Benchmark for LaRuAsO (P4/nmm)

Lattice constant a
- lab: 4.119 Å
- lab: 4.12 Å (ZrCuSiAs type, tetragonal, 300 K, powder XRD)
- calculated, r2SCAN: 4.124 Å
- calculated, PBEsol: 4.093 Å

Lattice constant c
- lab: 8.491 Å (ZrCuSiAs type, tetragonal, 300 K, powder XRD)
- lab: 8.488 Å
- calculated, r2SCAN: 8.57 Å
- calculated, PBEsol: 8.419 Å

Debye temperature
- lab: 330 K (ZrCuSiAs type, tetragonal, ceramic, calorimetric, low-temperature heat capacity)
- calculated, r2SCAN: 326 K